AuInSb₂ (P4/mmm, No. 123) was studied in N12 (remark: without LO-TO splitting), where its highest optical phonon frequency at Γ equals 113 cm⁻¹.

Within r²SCAN, Nb₆TiPt (Pm3̄, No. 200) is found to have an average volume per atom of 18 Å^3/atom.

CePtIn₃ (I4mm, No. 107) was studied in HSEsol, where its density of electronic states g(E) within roughly 0.4 eV on either side of the Fermi level equals 0.342 states/eV per atom, its spin polarization ratio near the Fermi energy equals -0.33 % and its maximum local spin moment equals 1.008 μ_B.

Within MGGAC, V₂MoO₈ (Cmm2, No. 35) (-1% [100] uniaxial strain) is found to have a calculated direct band gap of 1.866 eV.

Within r²SCAN, V2CGe (P63/mmc) (+2.25% shear strain between [1-100] and [11-20]) is found to have an electrical resistivity at 300 K of 28 micro-ohm cm. As measured, unstrained V2CGe (P63/mmc) has a resistivity of 21 μΩ cm (295 K).

VW₂CN₂ (Amm2, No. 38) (in the unit cell of NbW₂CN₂) was studied in HSE06, where its density of electronic states g(E) within roughly 0.2 eV on either side of the Fermi level equals 0.336 states/eV per atom.

Pb₃ZnSn₂Te₆ (Amm2, No. 38) was studied in PET-OMAD-S (machine-learned potential), where its average volume per atom equals 31 Å^3/atom.

Ag₂Al₂Se₃Te (C2, No. 5) was studied in PET-OMAD-S (machine-learned potential), where its formation energy equals -0.5 eV atom⁻¹.

MgPt₂Zn₂Ga₂ (R3̄m, No. 166) was studied in HSE06, where its density of electronic states g(E) within roughly 0.2 eV on either side of the Fermi level equals 0.195 states/eV per atom.

Within PBEsol+DMFT, Co4Si (I4/m) is found to have a calculated E_gap of 0.0 eV.

Within PBEsol, GeHf₃O₈ (P2/m, No. 10) is found to have an average volume per atom of 12 Å^3/atom.

YHBr₂ (P6₃/mmc, No. 194) was studied in rVV10, where its incompressibility equals 31 GPa.